DFT results

1. C1 N1 Na1 O1 (space group R3m): r²SCAN volume 13.8 Å³ per atom; vs experiment: volume = 13.93 Å³/atom (diffraction)
2. rhombohedral Sb (space group R-3m): SevenNet-0 (machine-learned potential) volume 32.1 Å³ per atom; vs experiment: volume = 30.20 Å³/atom (diffraction)
3. low cristobalite (silica), 3 GPa: non-SCC DFTB (tight binding) volume 11.3 Å³ per atom; vs experiment: SiO2 (P41212) at ambient pressure: volume = 14.27 Å³/atom (296 K, diffraction)
4. ordered Sc₀.₅Al₀.₅N (space group P4̄m2), under biaxial strain of -0.75% in the (100) plane: PET-OMat-S (machine-learned potential) volume 12.5 Å³ per atom
5. BeTe (beryllium telluride) (space group F4̄3m), 2 GPa: LDA volume 20.8 Å³ per atom
6. NaTlO2 (space group R-3m): PBEsol volume 13.5 Å³ per atom
7. wurtzite CdS (space group P63mc), at 1.5 GPa: Stillinger-Weber (force field) volume 24.2 Å³ per atom; vs experiment: CdS (P63mc) at ambient pressure: volume = 25.12 Å³/atom (diffraction)
8. SrCd2Ge2 (space group I4/mmm): PET-OMAD-S (machine-learned potential) volume 23.2 Å³ per atom; vs experiment: volume = 24.18 Å³/atom (diffraction)